{"compound": "CdZn5S3Se3", "space_group": "Cm", "system": "neutral S-on-Se antisite (site 3 of 3), 36-atom cell", "method": "hybrid DFT (HSE06)", "computed largest E_g near the Fermi energy [eV]": 2.496, "computed HOMO-LUMO energy gap ΔE_HL [eV]": 2.496}
{"compound": "In6GaBi", "space_group": "P4/mmm", "method": "DFT (LDA)", "DOS within ~0.4 eV of E_F [states/eV per atom]": 0.447}
{"compound": "ZrSn3Se8", "space_group": "No. 10", "system": "2D sheet, 2 layers", "method": "HSE06+D3", "computed band gap [eV]": 0.8}
{"compound": "Pb4SnSe4Te", "space_group": "Cm", "system": "neutral Se-on-Pb antisite (site 3 of 4), 30-atom cell", "method": "DFT (PBEsol)", "remark": "doubtful", "total magnetization of the cell [μB]": 0.212, "maximum spin magnetic moment on a single atom [μB]": 0.044}
{"compound": "Mg3ZrCu4", "space_group": "No. 166", "system": "neutral Zr antisite on the Mg site (14-fold site), 32-atom cell, from the pure elements", "method": "r²SCAN+SOC", "remark": "doubtful: it includes the strain energy of another functional's geometry", "E_form [eV]": 0.1}
{"compound": "manganese gallium oxide", "space_group": "No. 82", "system": "substitutional Fe on the Mn site, 1 in 5", "method": "r²SCAN+rVV10", "total magnetization of the cell [μB]": 24.07, "maximum spin magnetic moment on a single atom [μB]": 4.225}
{"compound": "TaPtTe5", "space_group": "No. 63", "system": "neutral Te antisite on the Pt site, 42-atom cell, from the pure elements", "method": "vdW-DF", "remark": "doubtful: it includes the strain energy of another functional's geometry", "E_form [eV]": 2.7}
{"compound": "InAl4P3Sb2 (11-20) surface", "space_group": "No. 160", "system": "8.2 Å film", "method": "WC", "ionization energy [eV]": 5.0}
{"compound": "RbBeCl3 (0 1 0) surface", "space_group": "No. 36", "system": "13.7 Å film", "method": "DFT (PBEsol)", "computed band gap [eV]": 5.2}
{"compound": "SnSb2Te4", "space_group": "R-3m", "system": "Ir substituting for Sn, 1 in 4", "method": "hybrid DFT (HSE06)", "computed largest E_g near the Fermi energy [eV]": 0.387, "computed HOMO-LUMO energy gap ΔE_HL [eV]": 0.000}
{"compound": "Ba2AgSi", "system": "(11-20) slab, about 9 Å thick (on the ordered crystal's own axes), with Zn for the outermost Ag", "method": "DFT (PBEsol)", "DOS within ~0.2 eV of E_F [states/eV per atom]": 1.023}
{"compound": "LiYbCu2P2", "space_group": "No. 164", "system": "neutral P antisite on the Cu site, 24-atom cell", "method": "DFT (r2SCAN)", "average displacement of first-nearest-neighbor atoms away from the defect site [Å]": -0.050, "largest atomic shift in the host crystal [Å]": 0.226}
{"compound": "Cs2SnBr4I2", "space_group": "No. 139", "method": "DFT (PBEsol)", "computed band gap [eV]": 0.6, "expt.": "Cs2SnBr4I2 (alloy, Fm-3m): band gap 1.63 eV (film, from diffuse reflectance spectra)"}
{"compound": "La2Rh2Au (1 1 0) surface", "space_group": "No. 65", "system": "3.8 Å film", "method": "DFT (PBEsol)", "specific surface energy [J/m2]": 1.2}
{"compound": "Rh4Pd (0 0 1) surface", "space_group": "No. 71", "system": "20.2 Å film", "method": "hybrid DFT (HSE06)", "computed band gap [eV]": 0.0}
{"compound": "Ga8Se3S5", "space_group": "No. 1", "system": "neutral S antisite on the Se site (site 1 of 3), 32-atom cell, from the pure elements", "method": "HSE06+D3(BJ)", "remark": "doubtful: it includes the strain energy of another functional's geometry", "E_form [eV]": -0.4}
{"compound": "Li2InAlSe4", "space_group": "No. 121", "system": "neutral In antisite on the Al site, 40-atom cell", "method": "DFT (r2SCAN)", "average displacement of first-nearest-neighbor atoms away from the defect site [Å]": 0.189, "largest atomic shift in the host crystal [Å]": 0.189}
{"compound": "Mg2Rh", "space_group": "No. 189", "method": "OFR2", "computed band gap [eV]": 0.0}
{"compound": "Rb4Cu3AuO8", "space_group": "No. 8", "method": "hybrid DFT (HSE06)", "formation energy [eV atom⁻¹]": -0.9}
{"compound": "Ta5VCN5", "space_group": "No. 156", "system": "substitutional W on the vanadium site, 1 in 4", "method": "MACE-MPA-0 (machine-learned potential)", "substitutional energy [eV]": 1.2}
{"compound": "CsRbBr2F2", "space_group": "I4mm", "system": "K substituting for Rb, 1 in 5", "method": "hybrid DFT (HSE06)", "computed largest E_g near the Fermi energy [eV]": 3.772, "computed HOMO-LUMO energy gap ΔE_HL [eV]": 3.772}
{"compound": "SrIn2SnO6", "space_group": "No. 146", "system": "neutral In vacancy (site 2 of 2), 40-atom cell", "method": "TM", "total magnetization of the cell [μB]": 3, "maximum spin magnetic moment on a single atom [μB]": 0.237}
{"compound": "Fr2RbNbTe4", "space_group": "No. 121", "method": "r²SCAN+SOC", "hole conductivity effective mass (directional harmonic mean) [m0]": 1.109}
{"compound": "La2PdCu3Zn4", "space_group": "P-4m2", "system": "Co substituting for Cu (5-fold site), 1 in 12", "method": "DFT (r2SCAN)", "unit cell dimension a [Å]": 4.281, "lattice parameter c [Å]": 9.996, "avg. dopant–NN distance (5 neighbors) [Å]": 2.463, "ΔV_atom/V_atom [%]": -0.629}
{"compound": "MgHgZn3Te5", "space_group": "No. 160", "system": "substitutional Ga on the Mg site, 1 in 4", "method": "DFT (PBEsol)", "computed largest E_g near the Fermi energy [eV]": 0.250, "computed HOMO-LUMO energy gap ΔE_HL [eV]": 0.000}
{"compound": "Ca2GaSi", "space_group": "Amm2", "system": "(110) surface, 8.9 Å film", "method": "hybrid DFT (HSE06)", "work function φ [eV]": 3.3}
{"compound": "Fe6CoNi5Pt2", "space_group": "No. 38", "method": "EV93", "DOS within ~0.4 eV of E_F [states/eV per atom]": 0.943, "spin polarization near the Fermi level [%]": -62.84, "maximum spin magnetic moment on a single atom [μB]": 2.848}
{"compound": "Ir5Ni", "space_group": "No. 123", "method": "DFT (r2SCAN)", "unit cell dimension a [Å]": 2.715, "lattice parameter c [Å]": 11.14, "D_calc [g/cc]": 20.62, "mean NN distance [Å]": 2.645, "average nearest-neighbor distance around Ni (CN = 12) [Å]": 2.627}
{"compound": "Ti6NO2", "space_group": "P-31m", "system": "(11-20) surface, 5.1 Å film", "method": "DFT (PBEsol)", "specific surface energy [J/m2]": 2.8}
{"compound": "Ca2YPt9", "space_group": "C2/m", "system": "Sr substituting for Ca, 1 in 6", "method": "hybrid DFT (HSE06)", "DOS within ~0.4 eV of E_F [states/eV per atom]": 0.488}
{"compound": "Ge8S3Te5", "space_group": "No. 8", "system": "neutral Te vacancy (site 3 of 3), 32-atom cell, from the pure elements", "method": "DFT (PBEsol)", "E_form [eV]": 2.1}
{"compound": "LaSO", "space_group": "Cmce", "system": "Cl substituting for S, 12.5% Cl", "method": "DFT (PBEsol)", "unit cell dimension a [Å]": 13.15, "lattice parameter b [Å]": 5.889, "lattice parameter c [Å]": 5.885, "mean separation between the doped site and its nearest neighbour (NN) [Å]": 2.732, "ΔV_atom/V_atom [%]": 0.702}